Calculated properties

Task: estimate the DFT-r2SCAN result for lithium rhodium selenide (LiRhSe<sub>2</sub>) [P-3m1, #164].
Answer: hole conductivity effective mass (directional harmonic mean) 0.862 m_e

Q: What does DFT-r2SCAN give for Si<sub>2</sub>SO<sub>3</sub> [P1, #1] (P1 site ordering, fraction of unlike pairs = 42%)?
A: The volume is 17 Å³/atom.

Q: What does DFT-PBEsol give for the Y-Pd-Au compound YPdAu<sub>4</sub> [F-43m, #216]?
A: The E<sub>form</sub> is -0.5 eV per atom.

Q: What does r²SCAN-L give for the Cd-Sn compound Cd<sub>7</sub>Sn<sub>2</sub> [P-31m, #162] (remark: doubtful: it includes the strain energy of another functional's geometry)?
A: The E<sub>form</sub> is 0.1 eV per atom.

Task: estimate the r²SCAN+D3(BJ) result for CGa<sub>4</sub>Cl<sub>6</sub>O [R3m, #160].
Answer: E<sub>form</sub> -0.9 eV per atom

Q: What does DFT-r2SCAN give for calcium copper antimonide (CaCuSb) [P6<sub>3</sub>/mmc, #194]?
A: The E<sub>form</sub> is -0.8 eV per atom.

Task: estimate the DFT-HSE06 result for strontium molybdenum oxide (Sr<sub>2</sub>MoO<sub>5</sub>) [I4mm, #107].
Answer: calculated E<sub>g</sub> 4.8 eV

Q: What does DFT-r2SCAN give for Y2NiZn [P4/mmm]?
A: The cell parameter a is 3.457 angstrom, the c lattice constant is 6.974 angstrom, the mass per unit volume is 6.014 g/cc and the average nearest-neighbor distance ⟨d<sub>NN</sub>⟩ is 2.971 angstrom.

Q: What does r²SCAN+D3(BJ) give for Mo<sub>2</sub>V<sub>2</sub>STe<sub>7</sub> [P3m1, #156]?
A: The DOS near E<sub>F</sub> (about ±0.4 eV) is 0.305 states/eV per atom, the degree of spin polarisation around E<sub>F</sub> is 21.90 % and the max. atomic spin moment m<sub>s</sub> is 1.263 Bohr magnetons.

Q: What does DFT-PBEsol give for sodium lithium tin fluoride (NaLiSnF<sub>6</sub>) [P312, #149]?
A: The effective mass of electrons is 0.72 m_e.

Task: estimate the optPBE-vdW result for the Sc-Ir-Co compound Sc<sub>2</sub>IrCo [Fm-3m, #225].
Answer: magnetic moment per atom 0.1 μB per atom

Q: What does SG4 give for cubic SrSnO<sub>3</sub> ((111) biaxial strain, ε = +3%)?
A: The effective mass of electrons is 0.17 m_e.

Q: What does DFT-r2SCAN give for indium carbide (In<sub>13</sub>C<sub>2</sub>) [R-3m, #166]?
A: The DOS near E<sub>F</sub> (about ±0.4 eV) is 0.321 states/eV per atom.

Q: What does optB88-vdW give for gallium bromide (GaBr<sub>2</sub>) [Cm, #8] (at the lattice parameters of GaI<sub>2</sub>) (remark: doubtful)?
A: The effective mass of electrons is 3.31 m_e.

Task: estimate the optB88-vdW result for titanium antimonide (Ti<sub>5</sub>Sb) [Cmmm, #65] (remark: doubtful: it includes the strain energy of another functional's geometry).
Answer: E<sub>form</sub> -0.2 eV per atom

Q: What does DFT-PBEsol give for the Zr-Pt-Ni-Pd compound Zr<sub>4</sub>Pt<sub>2</sub>NiPd [P1, #1] (P1 site ordering, fraction of unlike pairs = 56%)?
A: The volume is 18 Å³/atom.

Task: estimate the vdW-DF3-opt2 result for the Sc-Al-Ga compound ScAl<sub>2</sub>Ga<sub>6</sub> [P6/mmm, #191].
Answer: volume 18 Å³/atom

Q: What does HSE12+SOC give for tungsten tin telluride (WSnTe<sub>4</sub>) [Cm, #8]?
A: The calculated E<sub>g</sub> is 0.0 eV.

Task: estimate the PET-OMat-S (machine-learned potential) result for Pt3PdGe4 [Pm].
Answer: volume 17 Å³/atom

Task: estimate the r²SCAN-L result for Zn2SnMg2Se5 [I4mm].
Answer: DOS near E<sub>F</sub> (about ±0.2 eV) 0.156 states/eV per atom

Q: What does r²SCAN+rVV10 give for SbI<sub>3</sub> [P-31m, #162]?
A: The volume is 41 Å³/atom.
Experiment gives SbI3 (R-3) a volume of 42.20 Å³/atom (diffraction).

Q: What does WC give for the Co-In-Ni compound Co<sub>5</sub>In<sub>2</sub>Ni [R3m, #160]?
A: The magnetic moment per atom is 1.0 μB per atom.

Q: What does MS1 give for lead tin mercury sulfide (Pb<sub>2</sub>SnHgS<sub>4</sub>) [P2/m, #10] (at the lattice parameters of Pb<sub>2</sub>SnHgSe<sub>4</sub>)?
A: The calculated E<sub>g</sub> is 0.0 eV.

Task: estimate the WC result for the Fe-Rh compound Fe<sub>3</sub>Rh [Fm-3m, #225].
Answer: calculated E<sub>g</sub> 0.0 eV

Q: What does rev-vdW-DF2 give for PtSSe [P6<sub>3</sub>mc, #186]?
A: The E<sub>form</sub> is -0.4 eV per atom.

Q: What does DFT-r2SCAN give for beta-HgS [F-43m] (+2.4% uniaxial strain along [110])?
A: The volume is 26 Å³/atom.
Measurements on unstrained HgS (F-43m) find a volume of 25.05 Å³/atom (diffraction).

Task: estimate the DFT-r2SCAN result for nickel manganese titanium oxide (NiMn<sub>2</sub>TiO<sub>6</sub>) [R3, #146].
Answer: lowest q = 0 optical phonon frequency ν<sub>opt</sub> (minus sign if imaginary) 158.8 cm^-1

Task: estimate the GW (G₀W₀@HSE06) result for C4H4Cl2 [P-1] (at 3 GPa).
Answer: calculated E<sub>g</sub>^dir 4.955 eV

Q: What does DFT (LDA) give for CaFeNiSi2 [C2]?
A: The calculated E<sub>g</sub> is 0.0 eV.

Q: What does DFT-HSE06 give for indium titanium nickel selenide (InTi<sub>4</sub>NiSe<sub>8</sub>) [F-43m, #216] (at the lattice parameters of InCr<sub>4</sub>NiSe<sub>8</sub>)?
A: The magnetic moment per atom is 0.1 μB per atom.

Q: What does DFT-HSE06 give for Mn3Pt5 [P2/m] (remark: doubtful: it includes the strain energy of another functional's geometry)?
A: The E<sub>form</sub> is -0.7 eV per atom.

Task: estimate the N12-SX result for potassium barium mercury antimonide (KBaHgSb) [P4<sub>2</sub>/mmc, #131].
Answer: calculated E<sub>g</sub> 0.9 eV